Computed values

## orthorhombic Sr2Si
hybrid DFT (HSE06) results
volume per atom: 33.4 Å³ per atom
experiment: volume 33.35 Å³/atom (diffraction)

## Ta2V3Si (P63/mmc)
DFT (r2SCAN) results
volume per atom: 14.6 Å³ per atom

## HfMoSb4 (hafnium molybdenum antimonide) (Cm, monoclinic)
r²SCANh results
volume per atom: 22.9 Å³ per atom

## K2LiMnH6 (potassium lithium manganese hydride) (Fm-3m, cubic)
DFT (r2SCAN) results
volume per atom: 11.8 Å³ per atom

## Sc2CuSi2 (scandium copper silicide) (C2/m, monoclinic)
DFT (r2SCAN) results
volume per atom: 16.5 Å³ per atom

## Th3MgC (Pm-3m)
DFT (r2SCAN) results
volume per atom: 26.9 Å³ per atom

## Zr3Cu4Ge4 (zirconium copper germanide) (Immm, orthorhombic)
DFT (PBEsol) results
volume per atom: 15.4 Å³ per atom

## Mg2Rh3Si (Cmmm)
DFT (r2SCAN) results
volume per atom: 13.8 Å³ per atom